First-principles data

With SevenNet-l3i5+D3(BJ) (machine-learned potential), we obtain for ordered Cs$_{0.5}$Rb$_{1.5}$S (space group P-4m2) an incompressibility of 16 GPa.
Calculations on ordered MgS$_{0.25}$Se$_{0.25}$Te$_{0.5}$ (space group R3m) with hybrid DFT (HSE06) (remark: without LO-TO splitting) yield a highest-frequency Γ mode without LO–TO splitting of 360 cm^-1.
With PET-MAD-S 1.6 (machine-learned potential), we obtain for Cd$_2$OS (space group P3m1) (at 1 GPa) (remark: without LO-TO splitting) a highest-frequency Γ mode without LO–TO splitting of 427 cm^-1.
With DFT (PBEsol), we obtain for LaScAs (space group P4/nmm) (on the lattice of SrScAs) a bulk resistivity × MFP, c direction of 17.36 10⁻¹⁶ Ω m².
With WC, we obtain for A15 V$_3$Au (space group Pm-3n) a near-Fermi-level density of states (DOS, window half-width ≈ 0.2 eV) of 1.757 states/eV per atom.
With DFT (PBEsol), we obtain for LiRhS$_2$ (space group P-3m1) an E$_f$ of -0.89 eV per atom.
With MS2, we obtain for rock-salt SnTe (space group Fm-3m) a V/N of 30.9 Å3/atom. When SnTe (Fm-3m) is measured, the volume is 31.11 Å³/atom (diffraction).
Calculations on Ti$_3$InSi$_2$ (space group P4/mmm) with PET-OMAD-S (machine-learned potential) yield an incompressibility of 127 GPa.